Simulation summary

formula  symmetry  case  functional  remark  result  observed
ZrSi2O6  C222  -1.5% biaxial strain in the (100) plane  PET-OMAD-S (machine-learned potential)  -  volume per atom 16.9 A^3/atom  -
SrNbO3  Pnma  -  DFT (PBE)  -  electronic DOS in a window of about ±0.4 eV centered on the Fermi energy 0.272 states/eV per atom  -
GaO₄ScZn  R3m  -  HSE06 hybrid DFT  -  calculated Eg^dir 3.443 eV  -
Fe₃RuSn₄  R3  -  DFT (PBEsol)  -  a-axis length 7.116 angstrom; unit-cell edge length c 8.753 angstrom; D_calc 9.649 g cm⁻³; ⟨dNN⟩ 2.604 angstrom  -
IrOsTe₄  P2/m  -  r2SCAN meta-GGA  doubtful: it includes the strain energy of another functional's geometry  ΔHf -0.05 eV/atom  -
TiNb3N2  Imm2  -  AM05  -  volume per atom 13.1 A^3/atom  -
B₂HfV  Pmc2₁  -  DFT (PBEsol)  -  volume per atom 10.8 A^3/atom  -
ordered Hf₀.₂₅Ti₀.₇₅O₂  Cmmm  -  DFT (PBEsol)  -  calculated Eg^dir 2.071 eV  -
wurtzite ZnSe  P63mc  -  DFT (PBE)  -  volume per atom 24.3 A^3/atom  volume = 22.39 Å³/atom (diffraction)
In₂NS  R3̄m  -  PW91  -  electronic DOS in a window of about ±0.2 eV centered on the Fermi energy 0.250 states/eV per atom; Fermi velocity averaged over the Fermi surface 9.180 10⁵ m/s  -
anatase-type zirconia  I4₁/amd  -  BLYP  without LO-TO splitting  maximum zone-center phonon frequency (no LO-TO splitting) 584 cm⁻¹  ZrO2 (monoclinic, P21/c): highest zone-centre phonon = 757 cm⁻¹ (highest Raman-active mode, Raman spectroscopy)
MgZnSnO4  Imma  at 3 GPa  PET-OMAD-S (machine-learned potential)  -  volume per atom 11.5 A^3/atom  -
Ag₂HgSn  F4̄3m  -  PET-OMAD-S (machine-learned potential)  doubtful: the cell is unstable against strain in DFT  C11 56.47 GPa; C12 85.00 GPa; C44 6.73 GPa  -
MoReTe₄  P6̄m2  at a pressure of 6 GPa  r2SCAN meta-GGA  doubtful: the k-mesh, or the interpolation on it, may be too coarse  total density of states (TDOS) at EF 0.635 states/eV per atom  -
BeSiCO  Pmm2  -  MACE-MPA-0 (machine-learned potential)  -  energy relative to the ordered I212121 structure -14.44 meV per atom  -
AlCuLa₄O₈  C2/m  -  DFT (PBEsol)  doubtful: the gap is so narrow that the bands may be inverted  harmonic mean of the directional hole effective masses 3.276 mₑ  -